Computed values

| crystal | space group | system | observed | method | remark | result |
|---|---|---|---|---|---|---|
| cubic SrTiO3 | Pm-3m | - | band gap 3.2 eV (cubic perovskite) | PBE | - | calculated band gap 1.8 eV |
| AlB3As4 | Imm2, No. 44 | - | - | PBE+D3(BJ) | - | volume 19 Å³/atom |
| SrCaPbTiO6 | I-4, No. 82 | -0.75% equibiaxial strain in (001) | - | HSE06 | - | calculated band gap 3.2 eV |
| ordered Sn0.25Ge0.375Si0.375 | Cm, No. 8 | under uniaxial strain of +1.6% in the [001] direction, other dimensions fixed | - | MACE-MPA-0 (machine-learned potential) | - | energy relative to the unstrained cell 1.867 meV/atom; uniaxial stress, positive in tension 1.486 GPa |
| TlTaO4 | Cmc21, No. 36 | (001) plane strained biaxially by +1.6%, remaining dimensions unchanged | - | MACE-MPA-0 (machine-learned potential) | - | energy relative to the unstrained cell 6.279 meV/atom; mean in-plane stress, positive in tension 4.258 GPa |
| HfVSe4 | P-3m1, No. 164 | -2% equibiaxial strain in (0001) | - | PBE+D3(BJ) | - | net moment 0.2 μB/atom |
| TiNb2TaC4 | P2/m, No. 10 | [010] axis strained uniaxially by +3.6% | - | LDA (VWN) | - | density of states within about 0.2 eV of the Fermi level 0.360 states/eV per atom |
| Pd5PbGa | R3m, No. 160 | - | - | PBEsol | - | calculated band gap 0.0 eV |
| CsMgF3 | Pm-3m | +1.6% biaxial strain in the (001) plane | - | PBEsol | - | volume 15 Å³/atom |
| ordered Ge2.5Sn0.5N4 | I-4, No. 82 | - | - | PBEsol | - | shear modulus (Hill average) 84.13 GPa; Young's modulus (Hill average) 216.4 GPa; elastic constant C11 236.4 GPa; elastic constant C12 141.6 GPa; elastic constant C13 137.9 GPa |
| hcp Zn | P63/mmc | - | - | revTPSS | doubtful: it relaxed to a cell whose proportions differ from the given one's by over 8% | density of states within about 0.2 eV of the Fermi level 0.214 states/eV per atom; mean Fermi velocity 11.97 10⁵ m/s |
| GST-225 | Cm, No. 8 | [001] axis strained uniaxially by -1.2% | - | PBEsol | - | longest distance from Te to its first shell of neighbours 3.187 Å; mean transverse strain 0.174 % |
| ordered Sn0.125Si0.875 | Pm, No. 6 | -1.5% equibiaxial strain in (001) | - | PBE | - | lattice constant a 7.818 Å; lattice constant b 3.904 Å; lattice constant c 12.00 Å; density 3.023 g/cm³; mean distance to the nearest neighbour 2.380 Å; shortest distance from Sn to its first shell of neighbours 2.535 Å |
| CaZn3O4 | Amm2, No. 38 | -2% equibiaxial strain in (010) | - | r2SCAN | - | mean electron mass 0.27 m_e |
| KInSe2 | I-42d, No. 122 | -2% equibiaxial strain in (001) | - | PBEsol+D3(BJ) | - | hole mass (harmonic mean over directions) 0.710 m_e |
| ordered CdSe0.5Te0.5 | P-4m2, No. 115 | - | - | r2SCAN | - | volume 32 Å³/atom |
| Li3BIn | Pm-3m, No. 221 | using the Sc3BIn cell parameters | - | MACE-MPA-0 (machine-learned potential) | - | shear modulus (Hill average) 7.17 GPa; Young's modulus (Hill average) 17.62 GPa; elastic constant C11 40.18 GPa; elastic constant C12 -3.79 GPa; elastic constant C44 2.58 GPa; Poisson's ratio (Hill average) 0.230 |
| Fe2Ga | Cmmm, No. 65 | - | - | PBEsol | - | energy of formation 0.0 eV/atom |
| BFN | P4/mmm, No. 123 | - | - | PBE | not the ground state | net moment 0.4 μB/atom |
| SrPbPBr | - | 2D sheet, using the SrPbPI cell parameters | - | PBEsol | doubtful | electron affinity 4.8 eV |
| calcite-type ScBO3 | R-3c | - | - | HSE06 | - | calculated smallest direct gap 6.315 eV |
| AgCu2Al | Fm-3m | - | - | PBEsol | - | density of states within about 0.2 eV of the Fermi level 0.263 states/eV per atom; mean Fermi velocity 12.54 10⁵ m/s; shear modulus (Hill average) 25.04 GPa; Young's modulus (Hill average) 70.82 GPa; elastic constant C11 139.3 GPa; elastic constant C12 136.9 GPa |
| InGa2P3 | I-4m2, No. 119 | [100] axis strained uniaxially by -1.2% | - | rVV10 | - | calculated smallest direct gap 0.984 eV |
| CrTaN2 | Cm | - | - | PBEsol | not the ground state | energy of formation -0.6 eV/atom |
| γ′-Fe3NiN | - | - | - | LDA | doubtful | energy of formation -0.2 eV/atom |
| fcc platinum | - | at 3 gigapascals | Pt (Fm-3m) at ambient pressure: volume 15.09 Å³/atom (diffraction) | SCAN | - | volume 15 Å³/atom |
| ordered W0.5Mo0.5Te2 | P-6m2, No. 187 | (0001) plane strained biaxially by +3%, remaining dimensions unchanged | - | rev-vdW-DF2 | doubtful | energy relative to the unstrained cell 20.87 meV/atom |
| gallium(II) selenide | - | 2D sheet | - | HSE06 | - | ionization energy 6.4 eV |
| ordered Cd0.5Zn0.5S | P-4m2, No. 115 | at 1.5 gigapascals | - | PBEsol | - | change in volume -2.045 % |
| PbSnSSe | R3m, No. 160 | - | - | r²SCANh | doubtful: the step to a band edge, which was taken from another method's bands, may not hold here | calculated band gap 0.0 eV |
| AuSn2 | I4/mmm | -3.6% biaxial strain in the (001) plane | - | PBE | doubtful: the k-mesh, or the interpolation on it, may be too coarse | density of states within about 0.2 eV of the Fermi level 0.359 states/eV per atom; mean Fermi velocity 9.407 10⁵ m/s |
| tetragonal stannous oxide | - | +3% equibiaxial strain in (001) | - | LDA | doubtful: it includes the strain energy of another functional's geometry | energy relative to the unstrained cell 37.40 meV/atom |